Crystal & Space group & Case & Functional & Remark & Result & experiment \\
\hline
AlPON$_{2}$ & C2/m & temperature: 300, grain: 20, mass of: Al, mass: 39.5 & Boltzmann equation in PET-MAD, on a structure that the potential relaxed and DFT didn't, with Al's mass set to 39.5 & - & relative coherence contribution to the lattice thermal conductivity at room temperature (BTE, machine-learned potential, mass of one element modified) 0.54 %; proportion of heat-carrying phonon scattering due to 4-phonon interactions at room temperature (Peierls-Boltzmann equation, machine-learning force field, one element assigned a different mass) 3.0 %; κ-weighted median phonon MFP at room temperature with mass substitution on one element (Boltzmann transport, ML force field) 101.1 nm; a-axis lattice thermal conductivity at room temperature (BTE, machine-learned potential, atomic mass of one element modified) 37.39 W/(m·K); MLIP-based phonon thermal conductivity in the b direction at room temperature from Boltzmann transport theory with one element's mass artificially altered 69.44 W/(m·K); c-axis κ$_{L}$ at room temperature (MLIP, phonon BTE, one element's mass modified) 49.83 W/(m·K) & - \\
CsNiO2 & Cmce & temperature: 300 & Boltzmann equation in PET-OMat, on a structure that the potential relaxed and DFT didn't & - & average phonon linewidth-to-frequency ratio at room temperature from the Boltzmann transport equation with a machine-learned interatomic potential 14.27 % & - \\
Th$_{4}$As$_{5}$S$_{3}$ & P4mm & - & r2SCAN+rVV10, for the best-conducting or the mean polarisation & above a zero of ε1 at 1.95 eV that is too damped to count & lowest plasmon energy for the electric field along the most conductive direction or averaged over directions 17.39 eV & - \\
bunsenite (NiO) & - & temperature: 300, mass of: O, mass: 4.0 & Boltzmann equation in the hybrid HSE06, with O's mass set to 4 & without scattering by spins & κ$_{ph}$,b (300 K, HSE06 BTE, modified mass for one atomic species) 84.98 W/(m·K); c-axis κ$_{L}$ at room temperature (HSE06, phonon BTE, one element's mass modified) 84.98 W/(m·K) & - \\
Na2Pt3Sb2O12 & P-1 & - & r2SCAN+rVV10 & - & V/N 12 Å³/atom & - \\
GaNaSi$_{3}$As$_{2}$ & R3m & - & r2SCAN & - & elastic shear modulus 27 GPa; tensile modulus 68 GPa & - \\
NbOCl$_{2}$ & C2 & - & r2SCAN+rVV10 & - & computed direct band gap 1.19 eV & - \\
HfBa$_{2}$O$_{4}$ & I4/mmm & - & G₀W₀@r2SCAN, with spin-orbit coupling where it matters, at 300 K & - & p-type DOS effective mass m$_{d}$* at the G₀W₀ level 4.22 m₀ & - \\
Be$_{7}$SiN$_{6}$ & Pmm2 & - & r2SCAN & - & V/N 7 Å³/atom & - \\
Ta$_{2}$AgLi$_{5}$Te$_{8}$ & I$\bar{4}$m2 & - & r2SCAN & - & V/N 36 Å³/atom & - \\
Ca$_{2}$GeSe$_{4}$ & Pnma & - & r2SCAN & - & V/N 29 Å³/atom & - \\
ordered Mg$_{0.5}$Cd$_{0.5}$Te$_{0.75}$Se$_{0.25}$ & C2 & - & r2SCAN+rVV10 & - & E$_{f}$ -0.8 eV atom⁻¹ & - \\
MoNbO$_{4}$ & P2$_{1}$2$_{1}$2$_{1}$ & - & r2SCAN+U & - & elastic shear modulus 68 GPa; tensile modulus 182 GPa & - \\
PaTlO$_{3}$ & Pm$\bar{3}$m & - & HSE06, of the electrons alone, at long wavelengths & - & birefringence 0.000; refractive index 2.268 & - \\
SiSeS & Pna2$_{1}$ & - & HSE06+D3 & - & V/N 25 Å³/atom & - \\
EuGe2-type BaSi$_{2}$ & - & - & optB86b-vdW & - & density 4.26 g cm⁻³; E$_{compound}$ − E$_{competing}$ phases -10 meV/atom; Fermi-level density of states 0.30 per eV per atom & density 4.26 g/cm³ (high-pressure form, EuGe2 type) \\
HfPbSe$_{3}$ & Pnma & temperature: 300 & r2SCAN+rVV10 & - & highest principal lattice thermal conductivity (LTC) at room temperature from an r2SCAN phonon BTE calculation 2.44 W/(m·K); average LTC at room temperature excluding isotope scattering, from r2SCAN Boltzmann transport calculations 1.21 W/(m·K); relative weight of four-phonon processes in the scattering of heat-conducting phonons at room temperature (r2SCAN Boltzmann transport) 14.5 %; Λ$_{50}$ at room temperature (phonon BTE, r2SCAN) 21.5 nm; κ$_{lat}$ along the a axis at room temperature from the phonon Boltzmann equation in r2SCAN 0.67 W/(m·K); lattice thermal conductivity along the b axis at room temperature (BTE, r2SCAN) 2.44 W/(m·K) & - \\
BePaCSb & P4/nmm & - & r2SCAN & - & computed energy band gap 0.2 eV & - \\
TaP & P-6m2 & - & r2SCAN & - & density 11.13 g cm⁻³; E$_{compound}$ − E$_{competing}$ phases -187 meV/atom; Fermi-level density of states 0.14 per eV per atom & TaP (I41md): density 11.1 g/cm³ \\
NiHoO$_{3}$ perovskite & P2$_{1}$/c & - & r2SCAN+U & - & V/N 10 Å³/atom & NiHoO3 (Pnma): volume 10.60 Å³/atom (diffraction) \\
Au$_{3}$Sc$_{2}$YSb$_{4}$ & I$\bar{4}$2d & temperature: 600, bands: hse06, carriers: holes, doping: 19 & strained cells' levels (r2SCAN, without spin-orbit coupling) & - & deformation potential constant for holes 0.7 eV & - \\
BeCr$_{3}$SiB$_{4}$ & Imm2 & - & r2SCAN & - & V/N 8 Å³/atom & - \\
NiRb$_{2}$As$_{2}$ & Cmcm & - & HSE06 & - & computed direct band gap 1.59 eV & - \\
ordered Ta$_{1.25}$Nb$_{0.75}$O$_{3}$(01$\bar{1}$3) surface & P321 & - & r2SCAN & may be polar & surface formation energy 1.3 J/m2 & - \\